DFT results

According to r2SCAN+SOC, a neutral scandium-on-ruthenium antisite (ScRu) in Sc3RuAl2 in P4/mmm (24-atom cell) has a density of states within about 0.4 eV of the Fermi level of 0.490 states/eV per atom.

At the SevenNet-0 (machine-learned potential) level, Li2NbF6 in P-31m shows a volume of 11.4 Å³ per atom. When it is measured, the volume is 10.95 Å³/atom (diffraction).

According to TM, an InGaAsSb(1 1 0) slab in P4mm (16.1 Å film) (remark: doubtful: it includes the strain energy of another functional's geometry) has a surface energy of 0.34 J/m².

At the HSE06 level, a neutral arsenic-on-indium antisite (AsIn) (site 3 of 5) in In7AlAs8 in Pmm2 (32-atom cell) shows a computed gap between filled and empty levels of 0.000 eV.

According to PET-OMat-S (machine-learned potential), tungsten on the titanium site (WTi) in ScTiNi4Al2 in P4/mmm (1 in 4) has a substitution energy of 1.43 eV.

According to PBEsol, an AuSn(1 1 0) slab in P4/mmm (9.7 Å film) has a surface energy of 0.49 J/m².

According to r2SCAN, Al substituting for Ga in Ga4NPAs2 in I-42m (1 in 16) has a substitution energy of -0.74 eV.

At the PBEsol level, zinc on the silicon site (ZnSi) (site 1 of 2) in coesite (silica) (1 in 8) shows a net spin moment of the cell of 2 μB and a largest spin moment on one atom of 0.312 μB.

At the r2SCAN level, the (110) surface of Mg4RhNi in P4/mmm (8.8 Å film) shows a work function of 4.03 eV.

At the PET-OMat-S (machine-learned potential) level, a Ni7GaAs2(1 0 0) slab in I4/mmm (3.6 Å film) (remark: doubtful: the cells may differ in a second way, such as a distortion that only some of them made, so their differences needn't come from the stated change) shows a surface energy of 1.54 J/m².

According to r2SCAN+rVV10, In substituting for V in MoVTe4 in P-3m1 (1 in 6) has a lattice constant a of 3.596 Å, a lattice constant c of 28.30 Å, a mean distance from the doped site to its 6 nearest neighbours of 2.960 Å and a change in volume per atom of 1.947 %.

According to PET-OMat-S (machine-learned potential), Hf2Cr3Ir in P63/mmc has an elastic constant C44 of 67.51 GPa and a Poisson's ratio (Hill average) of 0.352.

According to HSE06, the (100) surface of CaCu2Zn2 in I4/mmm (6.2 Å film) has a density of states within about 0.2 eV of the Fermi level of 0.287 states/eV per atom.

At the LDA level, the (100) surface of HfRhPtIn in I-4m2 (8.4 Å film) shows a density of states within about 0.2 eV of the Fermi level of 0.607 states/eV per atom.

At the r2SCAN level, a neutral Se vacancy (next to 3 Cr and 1 Cu) in CuCr5Se8 in I-4m2 (28-atom cell, from the pure elements) shows a defect formation energy of 2.37 eV.

According to r2SCAN+rVV10, a sheet of ZrTiS2Se2 in P2/m (1 layer) has an electron affinity of 5.68 eV.